Compound; Symmetry; Case; experimental value; Functional; Remark; Result
Cr5AlSi4; P4/mmm; -; -; PBEsol; doubtful; spin polarization near the Fermi level 4.07 %
C2H6N4Se2; P21/c, #14; -; -; HSE06+D3; -; "calculated density 2.520 g/cm³; average nearest-neighbor distance ⟨dNN⟩ 1.181 Å; a 6.307 Å; b 4.755 Å; unit-cell edge length c 12.02 Å; β angle of the conventional unit cell 116.9 degrees"
Al3 O7 Sb1; R3m, #160; -; -; r2SCAN; -; "single-crystal elastic constant C13 89.69 GPa; single-crystal elastic constant C33 183.0 GPa; single-crystal elastic constant C44 85.97 GPa; isotropic Poisson ratio (VRH) 0.279; longitudinal sound velocity vl (polycrystalline) 7.554 km s⁻¹; transverse sound velocity vt of the polycrystalline aggregate 4.181 km s⁻¹"
Br1 Cl2 Li2 Rb1; Immm, #71; +1.6% strain applied along the [010] axis; -; HSE06; -; distance from Rb to its farthest first-shell neighbor 3.461 Å
C4H10N4Se2; P-1, #2; external pressure of 4 GPa; -; r2SCAN+D3(BJ); doubtful; reciprocal of the direction-averaged inverse hole effective mass 1.473 mₑ
Y2CuAgSe4; Pm; +2.4% biaxial strain in the (001) plane; -; PBEsol; -; "reciprocal of the direction-averaged inverse hole effective mass 0.368 mₑ; strain energy per atom 8.672 meV per atom; direction-averaged in-plane stress σip (positive for tension) 2.434 GPa"
C1 Co2 In2 Y2; C2/m, #12; -; -; PET-OMat-S (machine-learned potential); -; K0 81 GPa
Ge3 Mg4 Se5 Te2; R3m, #160; biaxially strained by -3% in the (0001) plane; -; HSE06; -; theoretical energy gap 0.8 eV
Li2 O2 Sr1; P-3m1, #164; -; -; r2SCAN; -; theoretical Eg (direct) 5.115 eV
Cu4 Hf1 Zn1; F-43m, #216; -; -; SCAN; doubtful: it includes the strain energy of another functional's geometry; formation energy from the elements -0.2 eV atom⁻¹
Ba1 Cd1 Cl1 P1; R3m, #160; -; -; TM; -; reciprocal of the direction-averaged inverse hole effective mass 0.371 mₑ
Cu3AgTiTe4; I222; -2.4% biaxial strain in the (001) plane; -; r2SCAN; -; "strain energy per atom 7.022 meV per atom; direction-averaged in-plane stress σip (positive for tension) -1.839 GPa"
Al1 Hg1 Zr2; Cmmm, #65; -; -; PBEsol; -; "density of states within about 0.2 eV of the Fermi energy 0.658 states/eV per atom; Fermi velocity averaged over the Fermi surface 4.039 10⁵ m/s; ΔE relative to P4/mmm 23.55 meV per atom"
F6 Ga1 Tl1; R-3, #148; -; -; SevenNet-0 (machine-learned potential); -; K0 25 GPa
As2 Hf6 Ti1 Zr1; P4/mmm, #123; -; -; PBEsol+DMFT; -; "maximum dynamically screened moment of a d shell in the paramagnetic state 0.252 μB; largest instantaneous d-shell moment m_inst 1.639 μB; effective mass enhancement 1.037"
VRe2; Fd-3m; -; -; MACE-MPA-0 (machine-learned potential); -; "longitudinal sound velocity vl (polycrystalline) 5.483 km s⁻¹; transverse sound velocity vt of the polycrystalline aggregate 2.767 km s⁻¹; elastic-constant Debye temperature TD 367.0 K"
C13H11Br2N2Sb; Cm, #8; +2% biaxial strain parallel to (001), zero out-of-plane strain; -; LDA; doubtful; conduction-band effective mass 4.19 mₑ
P2 Pd2 Y1; P4/nmm, #129; -; -; r2SCAN; -; atomic volume 17 Å^3/atom
Au2 Co1 Ga1 Sc4; R-3m, #166; -; -; PBEsol; -; wavenumber of the lowest-lying optical phonon at the Brillouin zone centre (negative if imaginary) 15.47 1/cm
As1 Cu3 S2 Se2; Fmm2, #42; +2.4% biaxial strain parallel to (100), zero out-of-plane strain; -; HSE06; -; density of states within about 0.2 eV of the Fermi energy 0.028 states/eV per atom
Au5 Ba2 P1 Sb2; P-4m2, #115; -; -; HSE06; doubtful: it includes the strain energy of another functional's geometry; formation energy from the elements -0.5 eV atom⁻¹
C2Cl4N3P; Cmcm; -2% uniaxial strain along [001]; -; HSE06+D3; -; "distance from Cl to its farthest first-shell neighbor 1.962 Å; ⟨ε⊥⟩ 0.162 %"
B1 In1 Li2 S4; I-4, #82; -; -; PBEsol; doubtful; reciprocal of the direction-averaged inverse hole effective mass 0.719 mₑ
Ag5 Sc1; C2/m, #12; -; -; HSEsol; -; density of states within about 0.2 eV of the Fermi energy 0.369 states/eV per atom
CdZn3SeTe3; Amm2; -; -; Stillinger-Weber (force field); -; wavenumber of the lowest-lying optical phonon at the Brillouin zone centre (negative if imaginary) 65.73 1/cm
cubic K2TeBr6; -; -3% strain applied along the [001] axis; -; PBEsol; -; conduction-band effective mass 0.34 mₑ
Pd3 Ti1; Pmmn, #59; +3% biaxial strain parallel to (001), zero out-of-plane strain; -; PBEsol; doubtful: the average over energy may be far from the value at the Fermi level itself, and can even change the other way; density of states within about 0.2 eV of the Fermi energy 0.534 states/eV per atom
Al1 Ca1 In1 Se4; I-4, #82; -; -; r2SCAN; -; conduction-band effective mass 0.33 mₑ
Ag1 Co4 Cu1; Amm2, #38; -; -; PBEsol; -; atomic volume 12 Å^3/atom
C2 Hf2 N1 V1; Imm2, #44; -; -; MS-PBEl; -; theoretical energy gap 0.0 eV
Ca2 Cl1 Fe1 O3; P4/nmm, #129; biaxially strained by +2% in the (001) plane; unstrained Ca2 Cl1 Fe1 O3 (P4/nmm): volume 14.44 Å³/atom (diffraction); SevenNet-l3i5 (machine-learned potential); -; atomic volume 15 Å^3/atom
Fe6 Ga1 In1; P4/mmm, #123; -; -; BEEF-vdW; -; formation energy from the elements 0.0 eV atom⁻¹